With r²SCAN, we obtain for substitutional Ge on the Fe site in L21 AlCo2Fe (substituted fraction x = 1/8) an electronic density of states near the Fermi level (within about 0.4 eV) of 0.372 states/eV per atom, a spin polarization near the Fermi level of 7.32 %, a M_tot per cell of 36.13 μB and a largest atomic spin magnetic moment of 2.965 μB. With r²SCAN+D3(BJ), we obtain for the (101) surface of Rb4SSe [P4/mmm] (9.0 Å film) an ionization potential of 3.1 eV. Calculations on a (100) slab of OZn [I4/m] (8.2 Å slab) with GGA-PBEsol yield an ionization potential of 5.7 eV. Experiment gives OZn (P63mc) an ionisation energy of 7.3 eV (n-type, depends on adsorbed gases). Calculations on a (100) slab of Al2HfTa2 [P4/mbm] (10.7 Å slab) with r²SCAN yield a computed band gap of 0.0 eV. With DFT-LDA, we obtain for a neutral Cu vacancy (site 1 of 3) in ScCu9In2 [C2/m] (36-atom cell) an electronic density of states near the Fermi level (within about 0.4 eV) of 0.482 states/eV per atom. Calculations on a neutral vacancy on the Mg sublattice (site 1 of 3) in MgO2Zn [Cm] (supercell of 36 atoms) with GGA-PBEsol yield a M_tot per cell of 2 μB and a largest atomic spin magnetic moment of 0.250 μB. Calculations on a neutral Li interstitial in Ge5Si [R32] (48-atom cell, Ge-rich) with PET-MAD-S 1.6 (machine-learned potential) yield an E_form of -0.3 eV. Calculations on substitutional Li on the Pd site (site 3 of 4) in Al2Pd9Ti [P4/mmm] (substituted fraction x = 1/36) with r²SCAN yield an electronic density of states near the Fermi level (within about 0.4 eV) of 0.525 states/eV per atom. With DFT-LDA, we obtain for a neutral vacancy on the Hf sublattice in H2HfSe [R-3m] (supercell of 32 atoms) (remark: doubtful: the moment doesn't fit the electron count, so bands are partly filled on this k-mesh) a computed highest occupied to lowest unoccupied eigenvalue gap of 0.000 eV. With MACE-MPA-0 (machine-learned potential), we obtain for BaCuScSe3 [Cmcm] a Debye characteristic temperature from elastic data of 250.9 K. Calculations on Ge2MoSi6W3 [C2/m] with HSE yield a bulk modulus B of 227 GPa. Calculations on CoGeMn [Pnma] with GGA-PBEsol yield a volume of 12 A^3/atom. With GGA-PBEsol, we obtain for substitutional Ni on the Au site in AuNb2Ru2 [P4/mbm] (substituted fraction x = 1/6) an electronic density of states near the Fermi level (within about 0.4 eV) of 0.679 states/eV per atom. With HISS, we obtain for a (11-20) slab of In3NiPd [P-3m1] (8.9 Å slab) a work function Φ of 4.4 eV. Calculations on the (100) surface of CuHgSI [Pna21] (10.6 Å film) with DFT-LDA yield a computed band gap of 1.1 eV. With DFT-LDA, we obtain for a (100) slab of CoO6Sr2W [I4/m] (11.0 Å slab) (remark: not the ground state) a work function Φ of 4.1 eV. With GGA-PBEsol, we obtain for MgTa2O6 [P42/mnm] an a of 4.728 Å and a cell length c of 9.181 Å. Experimentally, it has a = 4.719, c = 9.2 Å (tri-rutile, powder, diffraction). Calculations on I substituting for S in KCuS [Pnma] (1 in 8) with GGA-PBEsol (remark: doubtful: the moment doesn't fit the electron count, so bands are partly filled on this k-mesh) yield a M_tot per cell of 0.779 μB and a largest atomic spin magnetic moment of 0.062 μB. Calculations on BaGa2Si2Sr2 [Immm] with GGA-PBEsol yield a bulk modulus B of 46 GPa. Calculations on N substituting for O (site 4 of 4) in BaPbHf2O6 [Pmm2] (8.33% N) with r²SCAN yield a M_tot per cell of 1.001 μB and a largest atomic spin magnetic moment of 0.519 μB. With r²SCAN+rVV10, we obtain for a neutral Mo-on-Te antisite (site 3 of 4) in MoVTe4 [P-3m1] (36-atom cell) (remark: doubtful: the moment doesn't fit the electron count, so bands are partly filled on this k-mesh) a M_tot per cell of 4.25 μB and a largest atomic spin magnetic moment of 1.931 μB. With r²SCAN, we obtain for a (101) slab of Mo6W [I4/mmm] (9.3 Å slab) a work function Φ of 3.7 eV. With r²SCAN, we obtain for a (0001) slab of Fe6Ga [R-3m] (5.7 Å slab) a magnetic moment of 2.4 μB per atom. Calculations on substitutional Zn on the Al site in AlHf4Ni [I422] (substituted fraction x = 1/4) with r²SCAN yield an electronic density of states near the Fermi level (within about 0.4 eV) of 1.072 states/eV per atom.